DFT results

Crystal  Space group  Case  experiment  Theory  Remark  Maximum zone-center phonon frequency (no LO-TO splitting) [cm-1]
Sc2S3  R-3  at 2 GPa  -  r2SCAN  without LO-TO splitting  365
intermetallic MnAu₂  #71  -  -  r2SCAN  without LO-TO splitting  177
Cd₂ZnO₃ (cadmium zinc oxide)  #9  -  -  SevenNet-0 (machine-learned potential)  without LO-TO splitting  481
Li₄AuBr₅ (lithium gold bromide)  #160  -  -  PBEsol  without LO-TO splitting  356
1T-SiTe₂  -  -  -  r2SCAN+rVV10  without LO-TO splitting  329
CaWO₄ (calcium tungsten oxide)  #88  uniaxial strain ε = -1% along [001]  unstrained CaWO4 (I41/a): highest zone-centre phonon = 911 cm⁻¹ (room-temperature Raman scattering)  PBEsol  without LO-TO splitting  906
intermetallic ScCuAl₂  #123  -  -  LDA  without LO-TO splitting  373
LaAgO₂ (lanthanum silver oxide)  #194  -  -  r2SCAN  without LO-TO splitting  622